## orthorhombic Pt3Cd3In2 in Pmm2, [010] axis strained by -1.5%, remaining dimensions unchanged
PBE results
electronic DOS in a window of about ±0.2 eV centered on the Fermi energy: 0.415 states/eV per atom
strain energy: 1.761 meV/atom
uniaxial stress σ (positive in tension): -1.662 GPa

## trigonal MgSnPbBr6 in P312, under 8 GPa pressure
LDA results
calculated electronic band gap: 1.36 eV

## cubic NaBaHfBiO6 in F-43m
PBE results
remark: doubtful
atomic volume: 14.7 Å3/atom

## orthorhombic ordered Sn0.5Ge0.5HfO4 in Cmm2
r²SCAN results
calculated electronic band gap: 2.85 eV

## orthorhombic ordered In0.5Ga0.5P0.75Sb0.25 in Amm2
RPBE results
remark: doubtful: it includes the strain energy of another functional's geometry
formation energy: -0.20 eV atom⁻¹

## monoclinic In2GeSiO7 in Cm, (001)-plane biaxial strain: -3%, cell clamped out of plane
PBE+D3 results
hole effective mass mh* harmonically averaged over directions: 1.964 m_e

## rutile-type WO2, (001)-plane biaxial strain: +2.4%, cell clamped out of plane
PBEsol results
strain energy: 29.00 meV/atom
mean in-plane stress (negative in compression): 17.11 GPa

## orthorhombic PbAl2HfO6 in Imm2, (010)-plane biaxial strain: -3%, cell clamped out of plane
PBE results
hole effective mass mh* harmonically averaged over directions: 1.237 m_e
mean in-plane stress (negative in compression): -14.29 GPa

## cubic MoOs2Al in Fm-3m
LDA results
atomic volume: 13.9 Å3/atom

## orthorhombic TiCoNi2Al2 in Amm2, [010] axis strained by +1.6%, remaining dimensions unchanged
MACE-MPA-0 (machine-learned potential) results
strain energy: 2.731 meV/atom
uniaxial stress σ (positive in tension): 4.288 GPa

## ordered GeSe0.5Te0.5, isolated sheet, +2% in-plane uniaxial strain perpendicular to the shortest lattice vector, other dimensions fixed
PBE0@PBE results
IP: 4.80 eV

## Ga3AlO6 in R3, -0.8% biaxial strain in the (0001) plane
r²SCAN results
atomic volume: 9.2 Å3/atom

## Sc6Se2Te7 in C2/m
LDA results
calculated electronic band gap: 0.61 eV

## hexagonal TlGaS2 in P-6m2
PBE+rVV10L results
hole effective mass mh* harmonically averaged over directions: 0.231 m_e

## monoclinic As2S3 in C2/m
PBE+D3(BJ) results
remark: without LO-TO splitting
highest-frequency Γ mode without LO–TO splitting: 338 cm^-1

## tetragonal ordered Hf0.5Zr0.5SiO4 in I-4m2
WC results
atomic volume: 10.8 Å3/atom

## ZB InP, (001)-plane biaxial strain: -3%
GFN1-xTB (tight binding) results
remark: without LO-TO splitting
highest-frequency Γ mode without LO–TO splitting: 350 cm^-1
observed: unstrained InP (zinc blende (B3), F-43m): highest zone-centre phonon = 306.9 cm⁻¹ (confocal micro-Raman)

## tetragonal Sr2RuO2S2 in I4/mmm
PBEsol results
total magnetic moment per atom: 0.25 μB per atom

## Ba3VO4F in I4/mcm
PBE+U results
largest local spin magnetic moment μ_spin: 1.820 μB

## Hf2ZrSiO8 in Cm
LDA results
calculated Eg (direct): 3.543 eV

## trigonal Hf2ZrSe6 in P-3m1, (0001)-plane biaxial strain: -0.8%
PBE+D3(BJ) results
atomic volume: 23.9 Å3/atom

## MoSe2, isolated sheet
TPSS results
remark: without LO-TO splitting
highest-frequency Γ mode without LO–TO splitting: 351 cm^-1

## chalcopyrite ZnGeP2 in I-42d
MACE-MPA-0 (machine-learned potential) results
atomic volume: 20.6 Å3/atom
observed: volume = 20.05 Å³/atom (diffraction)

## tetragonal ordered Ge0.125Si0.875 in I-42m
HSE06@PBE results
calculated Eg (direct): 1.226 eV